When Au2SnS2Se [#36] is calculated with DFT-LDA, the atomic volume is 23.2 Å3/atom.
We ran PET-OMAD-S+D3(BJ) (machine-learned potential) on C10H6O6 [#15] (4.5 GPa) and found that its atomic volume is 8.1 Å3/atom. In the lab, C10H6O6 (C2/c) at ambient pressure shows a volume of 10.47 Å³/atom (296 K, diffraction).
When Si2CGe [#8] is calculated with r2SCAN meta-GGA, the atomic volume is 15.1 Å3/atom.
We ran PET-OMAD-S (machine-learned potential) on Sb4As2SeS2 [#2] (P-1-type ordering) and found that its atomic volume is 26.1 Å3/atom.
When As8SeS5 [#12] is calculated with rev-vdW-DF2 (remark: doubtful: it relaxed to a cell whose proportions differ from the given one's by over 8%), the atomic volume is 21.2 Å3/atom.
We ran SevenNet-0 (machine-learned potential) on NbMo2CrN2 [P4mm] (+1% biaxial strain in the (001) plane) and found that its atomic volume is 12.2 Å3/atom.
We ran DFT (PBEsol) on Co5Ni3 [Cmmm] (+2.25% uniaxial strain along [100]) and found that its atomic volume is 10.4 Å3/atom.
When intermetallic FePt2Zn [#123] ((001) biaxial strain, ε = -1.2%) is calculated with DFT-LDA, the atomic volume is 13.2 Å3/atom.
When V2PdCu [P4/mmm] is calculated with SCAN, the atomic volume is 12.9 Å3/atom.
When the iron cobalt selenide FeCo2Se4 [#12] is calculated with r2SCAN meta-GGA, the atomic volume is 17.2 Å3/atom.
We ran DFT (PBEsol) on intermetallic NbMo3Co3 [#187] and found that its atomic volume is 13.2 Å3/atom.
When the hafnium zirconium oxide HfZrO4 [#141] is calculated with MACE-MPA-0+D3(BJ) (machine-learned potential), the atomic volume is 11.0 Å3/atom.
We ran PET-MAD-S 1.6 (machine-learned potential) on the tantalum niobium boride TaNb3B4 [#221] (+1.6% strain applied along the [110] axis) and found that its atomic volume is 12.4 Å3/atom.
When IrGe4 [P3121] (-1% uniaxial strain along [11-20]) is calculated with HSE06 hybrid DFT, the atomic volume is 17.3 Å3/atom.
When Mn2Hg2STe3 [#160] is calculated with SevenNet-l3i5 (machine-learned potential) (remark: not the ground state), the atomic volume is 31.5 Å3/atom.
We ran r2SCAN+SOC on PbZrO3 [Amm2] (+0.75% uniaxial strain along [001]) and found that its atomic volume is 14.7 Å3/atom. Experiment gives unstrained PbZrO3 (Amm2) a volume of 14.36 Å³/atom (diffraction).